Simulation summary

Crystal	Symmetry	System	measured	Method	Remark	Result
RbKMg2BiSb	Pmm2	-	-	r2SCAN meta-GGA	doubtful: it includes the strain energy of another functional's geometry	energy relative to the Imm2 ordering -0.258 meV/atom
CsBH2F2	No. 115	Pmm2 site ordering, fraction of unlike pairs = 0%	-	HSE06 hybrid DFT	-	theoretical bandgap energy 6.84 eV
C4H5NO3	No. 19	at 1 GPa	-	GW (G0W0@r²SCAN)	-	theoretical bandgap energy 7.37 eV
Cd4MgSTe4	No. 160	-	-	HSE06 hybrid DFT	-	volume per atom 32.9 Å³/atom
K6Bi2SC4O16	No. 203	-	-	r2SCAN meta-GGA	-	theoretical bandgap energy 0.00 eV
Ta2HfS4Te2	P3m1	-	-	r²SCAN+D3(BJ)	-	formation energy per atom -0.99 eV atom⁻¹
SnHg3S4	No. 215	(001) plane strained biaxially by -1%	-	r²SCAN+SOC	doubtful	hole effective mass (harmonic mean over directions) 0.947 m₀
PtMo2Se4Te2	No. 187	-	-	rev-vdW-DF2	-	electronic DOS in a window of about ±0.2 eV centered on the Fermi energy 0.252 states/eV per atom
LiBC	No. 194	-	-	PET-OMAD-S (machine-learned potential)	-	formation energy per atom -0.39 eV atom⁻¹
C4F6	No. 166	at 4.5 GPa	-	HSE06+D3	-	volume per atom 11.0 Å³/atom
rhombohedral LaNiO3	-	uniaxial strain ε = +1.2% along [1-100]	unstrained LaNiO3 (R-3c): band gap 0 eV (a metal, no gap)	HSE06 hybrid DFT	-	theoretical bandgap energy 0.00 eV
TaSi3C4	No. 38	-	-	MACE-MPA-0 (machine-learned potential)	without LO-TO splitting	highest Γ-point phonon frequency 690 1/cm
MnPtO4	No. 12	-	-	r²SCAN+D3(BJ)	-	crystallographic density D_x 7.790 g/cm3; mean NN distance 1.935 angstrom; a-axis length 10.06 angstrom; cell parameter along the b axis 2.989 angstrom; unit-cell parameter c 5.189 angstrom; lattice parameter β (conventional cell) 120.8 degrees
La2YCu3O6	C2/m	-1.5% biaxial strain in the (001) plane	-	DFT-LDA	doubtful	average electron effective mass 0.62 m₀
AuNi2InSn4	No. 164	(11-20) plane strained biaxially by +1%	-	vdW-DF3-opt2	-	electronic DOS in a window of about ±0.2 eV centered on the Fermi energy 0.432 states/eV per atom
TiTa4Fe5	No. 123	(001) plane strained biaxially by +2.4%	-	mBEEF	doubtful	electronic DOS in a window of about ±0.2 eV centered on the Fermi energy 0.651 states/eV per atom; spin polarization around the Fermi energy 55.21 %; largest single-site spin moment (m_max) 1.522 Bohr magnetons
Au4Ge	No. 121	-	-	DFT (PBEsol)	-	volume per atom 18.4 Å³/atom
Sc2SO5	P1	at 5 GPa	-	r2SCAN meta-GGA	-	theoretical bandgap energy 3.90 eV
Ge3Sn4C3	R3m	at 5 GPa	-	BEEF-vdW	-	electronic DOS in a window of about ±0.2 eV centered on the Fermi energy 0.288 states/eV per atom
TaNb3As2N2	No. 8	at 1.5 GPa	-	DFT (PBEsol)	-	volume per atom 13.7 Å³/atom
Fe3Ir	No. 194	(0001) plane strained biaxially by +3%	-	revTPSS	-	electronic DOS in a window of about ±0.2 eV centered on the Fermi energy 1.330 states/eV per atom
V3Fe4	No. 139	-	-	MACE-MPA-0 (machine-learned potential)	-	formation energy per atom -0.10 eV atom⁻¹
SnZnSeTe	No. 9	-	-	PET-OMAD-S (machine-learned potential)	-	volume per atom 26.9 Å³/atom
CoPt3Ni2Ta3	No. 44	-	-	r2SCAN meta-GGA	-	crystallographic density D_x 15.73 g/cm3; mean NN distance 2.623 angstrom; a-axis length 2.758 angstrom; cell parameter along the b axis 4.526 angstrom; unit-cell parameter c 22.07 angstrom; average Ta-site bond length (11 nearest neighbors) 2.764 angstrom
AuCuO	No. 11	(100) plane strained biaxially by +1%	-	HSEsol	-	theoretical min. direct gap 1.462 eV
rutile-type ZrO2	-	-	-	MACE-MPA-0 (machine-learned potential)	-	ΔE relative to P3121 -278.7 meV/atom
Cu2InBSe4	No. 39	-	-	revTPSS	doubtful: it includes the strain energy of another functional's geometry	energy relative to the I-4 ordering 28.69 meV/atom
NaCl-type BaO	-	-	C44 34 GPa (NaCl structure), Poisson's ratio 0.282 (rock salt, 280 K, adiabatic, Hill average of single-crystal constants, ultrasonic pulse), longitudinal speed of sound 4.523 km/s (rock salt, 298 K, adiabatic, Hill average of single-crystal constants, ultrasonic pulse), transverse speed of sound 2.43 km/s (rock salt, 298 K, adiabatic, Hill average of single-crystal constants, ultrasonic pulse), Debye temperature 297 K (rock salt, 296 K, from elastic constants, Hill average of single-crystal constants)	DFT (PBEsol)	-	C44 34.68 GPa; Poisson's ratio (Voigt–Reuss–Hill average) 0.288; polycrystalline longitudinal elastic wave velocity v_l 4.613 km/s; shear sound speed (polycrystalline) 2.516 km/s; Debye characteristic temperature from elastic data 303.1 K
C5P4	R3c	-	-	BEEF-vdW	-	formation energy per atom 0.98 eV atom⁻¹
Li2Lu2Pd2SnSi	R3m	on the lattice of Li2Lu2Pd2SiGe	-	r2SCAN meta-GGA	-	average electron effective mass 0.44 m₀
Cs2Rh2NiS4	No. 67	-	-	DFT (PBEsol)	-	volume per atom 24.3 Å³/atom
Pb3CdSe4	Amm2	-	-	M08-SO	-	strong-absorption edge at α = 10 × 10⁴ cm⁻¹ 3.508 eV; optical reflectance for 589 nm light 29.03 %; optical constant n at 589 nm 3.336; optical constant n at 193 nm 1.666; extinction coefficient at 193 nm 2.889